Simulation summary

crystal; symmetry; system; experimental value; method; remark; result
HfZnCu₂S₄; I4̄; Ag_Cu center (site 1 of 2), 1 in 8; -; HSE06; -; "theoretical maximum gap around the Fermi energy 2.411 eV; theoretical energy separation between the highest filled and lowest empty states 2.411 eV"
MnRb₂S₂; Ibam; -; -; PBE0; not the ground state; "theoretical maximum gap around the Fermi energy 3.526 eV; theoretical energy separation between the highest filled and lowest empty states 3.526 eV; largest local spin magnetic moment μ_spin 4.309 μ_B"
In₂GeSiO₇; Cm; neutral V_O center (site 4 of 5), 33-atom cell; -; RPBE; -; "theoretical maximum gap around the Fermi energy 1.602 eV; theoretical energy separation between the highest filled and lowest empty states 1.602 eV"
ScGa2Al3N6; Cm; -; -; r2SCAN0; -; "theoretical maximum gap around the Fermi energy 5.387 eV; theoretical energy separation between the highest filled and lowest empty states 5.387 eV"
molybdenum disulfide; -; neutral Mo_S center in a sheet, 36-atom cell; -; HSE06@PBE; doubtful; theoretical maximum gap around the Fermi energy 1.456 eV
HAl5O8; P63mc; neutral O vacancy (site 3 of 4), 28-atom cell; -; LDA; -; "theoretical maximum gap around the Fermi energy 2.741 eV; theoretical energy separation between the highest filled and lowest empty states 2.741 eV"
HfTiO4; Pmma; Pd substituting for Ti, 1 in 4; HfTiO4 (orthorhombic, Pbcn): optical gap 3.42 eV (nanostructure, nanocrystalline sputtered film, allowed indirect transition, optical transmission); r2SCAN; -; "theoretical maximum gap around the Fermi energy 1.358 eV; theoretical energy separation between the highest filled and lowest empty states 1.358 eV"
TlPF6; R-3m; Cd substituting for Tl, under -1% of biaxial strain in the (0001) plane (on the ordered crystal's own axes), 1 in 4; -; LDA; -; "theoretical maximum gap around the Fermi energy 2.757 eV; theoretical energy separation between the highest filled and lowest empty states 0.233 eV"
Sb2STe2; R3m; -; -; PBE+D3(BJ); -; "theoretical maximum gap around the Fermi energy 0.437 eV; theoretical energy separation between the highest filled and lowest empty states 0.437 eV"
delafossite CuLaO₂; -; -; -; HSE06; -; "theoretical maximum gap around the Fermi energy 3.931 eV; theoretical energy separation between the highest filled and lowest empty states 3.931 eV"
SnHfS₄; P3m1; -; -; HSEsol; -; "theoretical maximum gap around the Fermi energy 1.920 eV; theoretical energy separation between the highest filled and lowest empty states 1.920 eV"
Cr₄MgCoO₈; F4̄3m; -; -; PBEsol; "not the ground state; doubtful: the moment doesn't fit the electron count, so bands are partly filled on this k-mesh"; "theoretical maximum gap around the Fermi energy 0.277 eV; theoretical energy separation between the highest filled and lowest empty states 0.000 eV"
calcium indate; I4₁/amd; La_Ca center, 1 in 4; undoped CaIn2O4 (orthorhombic, Pnma): band gap 3.88 eV (powder, diffuse reflectance); PBEsol; -; "theoretical maximum gap around the Fermi energy 1.919 eV; theoretical energy separation between the highest filled and lowest empty states 0.000 eV"
Ti₂ZrPb₃O₉; Pmm2; neutral V_O center (site 5 of 6), 30-atom cell; -; PBE; -; "theoretical maximum gap around the Fermi energy 1.179 eV; theoretical energy separation between the highest filled and lowest empty states 0.754 eV"
calcite-type ScBO3; R-3c; Ge substituting for B, 1 in 8; -; revTPSS; -; "theoretical maximum gap around the Fermi energy 2.480 eV; theoretical energy separation between the highest filled and lowest empty states 0.603 eV"
LiNbO3-type ZnGeO3; R3c; Bi substituting for Zn, 25% Bi; -; PBE+D3(BJ); -; "theoretical maximum gap around the Fermi energy 1.071 eV; theoretical energy separation between the highest filled and lowest empty states 0.000 eV"
moissanite-6H (silicon carbide); -; P_C center (site 3 of 3), 1 in 24; undoped SiC (6H, P63mc): band gap 3.0 eV (UV-Vis-NIR transmission); WC; -; "theoretical maximum gap around the Fermi energy 0.970 eV; theoretical energy separation between the highest filled and lowest empty states 0.000 eV"
ordered In₀.₂₅Ga₀.₇₅Se₀.₅S₀.₅; P3m1; Pb_Ga center (next to 1 In and 3 Se), 1 in 12; -; TASK; doubtful: the moment doesn't fit the electron count, so bands are partly filled on this k-mesh; "theoretical maximum gap around the Fermi energy 0.583 eV; theoretical energy separation between the highest filled and lowest empty states 0.000 eV"
cubic strontium titanate; Pm3̄m; Bi_Ti center, 1 in 8; undoped SrTiO3 (Pm-3m): band gap 3.24 eV (powder, diffuse reflectance); r2SCAN; doubtful; theoretical maximum gap around the Fermi energy 0.901 eV
Bi₂ScSbTe₆; -; nanosheet; -; HSEsol; -; "theoretical maximum gap around the Fermi energy 1.384 eV; theoretical energy separation between the highest filled and lowest empty states 1.384 eV"
ordered Mg₀.₂₅Zn₀.₇₅O; Pm; -; Mg0.25Zn0.75O (alloy, P63mc): band gap 3.83 eV (film, optical absorption); r2SCAN; -; "theoretical maximum gap around the Fermi energy 1.717 eV; theoretical energy separation between the highest filled and lowest empty states 1.717 eV"
TiInAlMgN₄; P3m1; neutral V_N center (next to 1 Al, 1 In and 3 Mg), 32-atom cell; -; HSEsol; -; "theoretical maximum gap around the Fermi energy 1.066 eV; theoretical energy separation between the highest filled and lowest empty states 0.000 eV; total spin magnetic moment of the cell 0.999 μ_B; largest local spin magnetic moment μ_spin 0.235 μ_B"
ScCu2InO4; P-3m1; neutral Cu-on-In antisite, under -1% of biaxial strain in the (0001) plane, 32-atom cell; -; HSE03; -; "theoretical maximum gap around the Fermi energy 1.177 eV; theoretical energy separation between the highest filled and lowest empty states 0.463 eV; total spin magnetic moment of the cell 2 μ_B; largest local spin magnetic moment μ_spin 0.981 μ_B"
zirconium diselenide; P2₁/c; Nb_Zr center, 12.5% Nb; undoped ZrSe2 (1T, P-3m1): band gap 1.1 eV; r2SCANh; -; "theoretical maximum gap around the Fermi energy 0.874 eV; theoretical energy separation between the highest filled and lowest empty states 0.874 eV; total spin magnetic moment of the cell 1 μ_B; largest local spin magnetic moment μ_spin 0.894 μ_B"
AlSc₂N₃; P2₁/m; -; -; HSE06; -; "theoretical maximum gap around the Fermi energy 1.443 eV; theoretical energy separation between the highest filled and lowest empty states 1.443 eV"
Ti₂LaKO₆; Cm; Hf_Ti center (site 2 of 2), 1 in 6; -; HSE06; -; "theoretical maximum gap around the Fermi energy 3.823 eV; theoretical energy separation between the highest filled and lowest empty states 3.823 eV"
cubic rubidium hexabromotellurate; -; neutral V_Br center, 36-atom cell; undoped Rb2TeBr6 (Fm-3m): optical gap 2.0 eV (300 K, diffuse reflectance); PBE; doubtful; theoretical maximum gap around the Fermi energy 0.886 eV
CuPt-ordered InP₀.₅As₀.₅; -; neutral V_As center, 28-atom cell; -; LDA; -; "theoretical maximum gap around the Fermi energy 0.795 eV; theoretical energy separation between the highest filled and lowest empty states 0.000 eV"
ordered Mg₀.₅Cd₀.₂₅Zn₀.₂₅S; R3m; -; -; HSE06@PBE; -; "theoretical maximum gap around the Fermi energy 2.922 eV; theoretical energy separation between the highest filled and lowest empty states 2.922 eV"
ordered W₀.₅Mo₀.₅S₂; P6̄m2; Cl_S center (next to 3 W), 1 in 16; undoped W0.5Mo0.5S2 (alloy, P63/mmc): band gap 1.4 eV (photoluminescence at ambient conditions); HSEsol; -; "theoretical maximum gap around the Fermi energy 0.778 eV; theoretical energy separation between the highest filled and lowest empty states 0.000 eV; total spin magnetic moment of the cell 1 μ_B; largest local spin magnetic moment μ_spin 0.215 μ_B"
MgCd3Zn2O6; P3m1; -; -; HSEsol; -; "theoretical maximum gap around the Fermi energy 1.347 eV; theoretical energy separation between the highest filled and lowest empty states 1.347 eV"
ordered CsCl₀.₅Br₀.₅; P4/mmm; S_Cl center, 1 in 8; -; HSE06+D3(BJ); -; "theoretical maximum gap around the Fermi energy 3.312 eV; theoretical energy separation between the highest filled and lowest empty states 1.897 eV; total spin magnetic moment of the cell 1 μ_B; largest local spin magnetic moment μ_spin 0.505 μ_B"